With r2SCAN+D4, we obtain for AgAsSi (R3m, #160) a calculated band gap of 0.90 eV. With r²SCAN, we obtain for rock-salt SeSn (+2.4% uniaxial strain along [110]) a volume per atom of 27.5 Å³ per atom. In the lab, unstrained SeSn (Fm-3m) shows a volume of 27.27 Å³/atom (diffraction). Calculations on S₂Se₆Te₂Ti₅ (P3m1, #156) (-1% biaxial strain in the (0001) plane) with r2SCAN+rVV10 yield an out-of-plane strain ε⊥ for the (0001) orientation of 0.600 %. With r²SCAN, we obtain for YScIrZn (F-43m) a unit-cell parameter a of 6.747 angstrom, a mass per unit volume of 8.466 g cm⁻³ and a mean nearest-neighbour (NN) spacing of 2.922 angstrom.